| crystal | space group | case | method | remark | result | lab value |
|---|---|---|---|---|---|---|
| barium hexafluorozirconate (BaZrF6) | Fm-3m | - | DFT (PBEsol) | - | VRH shear modulus G 14.91 GPa; VRH Young's modulus 40.15 GPa; elastic stiffness c11 112.4 GPa; elastic stiffness c12 9.31 GPa; elastic stiffness c44 4.22 GPa | - |
| La2CoSi | R3m | - | DFT (PBEsol) | - | DOS near EF (about ±0.2 eV) 1.044 states/eV per atom; avg. Fermi velocity vF 2.211 10⁵ m/s; elastic stiffness c11 42.95 GPa; elastic stiffness c12 51.16 GPa; elastic stiffness c13 11.19 GPa; elastic stiffness c33 40.98 GPa | - |
| β-indium monoselenide | - | uniaxial strain ∥ [1-100]: +2%, transverse dimensions constant | rVV10 | - | energy relative to the unstrained structure 2.193 meV atom⁻¹; uniaxial normal stress (compression negative) 1.131 GPa | - |
| β-gallium nitride | - | +1.2% [110]/[001] shear strain | DD-r2SCANH | - | calculated smallest direct gap 3.289 eV | unstrained GaN (β, F-43m): band gap = 3.23 eV (300 K, direct) |
| In2Y6Ga3Si | I4mm | - | HSE12+SOC | - | mean atomic volume 23.7 Å³/atom | - |
| Sr2PtCu | R3m | - | r2SCAN meta-GGA | - | calculated energy band gap 0.00 eV | - |
| LiNbO3-type magnesium titanate | - | - | HSE06 hybrid DFT | - | a-axis lattice constant 5.060 angstrom; c 13.70 angstrom; density ρ 3.942 g cm⁻³; mean distance to the closest neighbouring atom 1.882 angstrom; average bond length from Ti to its 3 closest atoms 1.841 angstrom | a = 5.077, c = 13.716 Å (LiNbO3-type, quenched from 21 GPa and 1600 °C, measured at ambient pressure, powder X-ray diffraction); MgTiO3 (geikielite, ilmenite type, R-3): density = 3.896 g/cm³ (299 K, X-ray diffraction) |
| TiNbWAl | P4mm | - | r2SCAN meta-GGA | - | phonon-limited basal-plane resistivity at room temperature 48.26 micro-ohm cm; ρph(300 K) along c 82.86 micro-ohm cm; electron-phonon interaction constant lambda 0.477; electronic mean free path ℓ at room temperature 5.138 nm | - |
| ScInBiO2 | I4mm | (001) biaxial strain, ε = -2.4% | DFT (PBEsol) | - | lowest ω_opt(Γ) (< 0 if imaginary) 23.22 cm^-1 | - |
| GdOF | R-3m | - | PBEsol+SOC | - | maximum local spin moment 6.743 μB; magnitude of the largest atomic orbital magnetic moment 0.014 μB | - |
| ordered Cd0.6Hg0.4Se0.8Te0.2 | Cm | - | DFT (PBEsol) | - | mean atomic volume 29.5 Å³/atom | - |
| Cu4Si | Cmmm | - | HSE06 hybrid DFT | - | DOS near EF (about ±0.2 eV) 0.272 states/eV per atom | - |
| LaAuAs | P3m1 | - | SevenNet-0 (machine-learned potential) | doubtful | VRH shear modulus G 19.70 GPa; VRH Young's modulus 55.10 GPa; elastic stiffness c11 148.9 GPa; elastic stiffness c12 113.5 GPa; elastic stiffness c13 63.62 GPa; elastic stiffness c33 93.34 GPa | - |
| InAlSi2 | P4/mmm | - | DFT (PBEsol) | - | calculated energy band gap 0.00 eV | - |
| tetragonal perovskite SRO | I4/mcm | - | DFT-LDA | - | DOS near EF (about ±0.2 eV) 0.688 states/eV per atom; spin polarization P close to the Fermi level -9.36 %; maximum local spin moment 0.905 μB | SrRuO3 (Pnma): ordered moment = 1.4 μB (for Ru, at a low temperature, by neutron diffraction, on a powder) |
| ordered SrGaAlTe0.5S3.5 | Cm | - | r2SCAN meta-GGA | - | distance from sulfur to the closest atom in its first coordination shell 2.266 angstrom | - |
| AgInSTe | I212121 | - | DFT (PBEsol) | - | VRH shear modulus G 14.32 GPa; VRH Young's modulus 39.21 GPa; Voigt-Reuss-Hill Poisson ratio ν_VRH 0.370; aggregate compressional wave velocity VP 3.495 km/s; speed of sound (shear waves, polycrystal) 1.590 km/s | - |
| Nb3Mn2Ag | P4/mmm | - | r2SCAN meta-GGA | - | DOS near EF (about ±0.4 eV) 0.682 states/eV per atom; highest zone-center phonon frequency of the computed cell 298.4 cm^-1 | - |
| Al2SiO | I-42d | - | DFT (PBEsol) | - | DOS near EF (about ±0.2 eV) 0.082 states/eV per atom | - |
| Co2NiCdN | P4/mmm | - | r2SCAN meta-GGA | - | mean atomic volume 11.2 Å³/atom | - |
| Fr2RbBiH5F | I4mm | - | HSE06 hybrid DFT | - | ΔHf -0.41 eV/atom | - |
| Na5Ga2 | R-3m | - | BEEF-vdW | - | DOS near EF (about ±0.2 eV) 0.527 states/eV per atom | - |
| TaNbV3 | Cm | P = 3 GPa | r2SCAN meta-GGA | - | longest Nb–neighbour distance in the first coordination sphere 3.230 angstrom; ΔV/V0 -1.554 % | - |
| Sr3GaO | Pm-3m | - | r2SCAN meta-GGA | - | density ρ 4.291 g cm⁻³; mean distance to the closest neighbouring atom 2.777 angstrom; a-axis lattice constant 5.128 angstrom; average nearest-neighbor distance at the 12-coordinate Ga site 3.626 angstrom | - |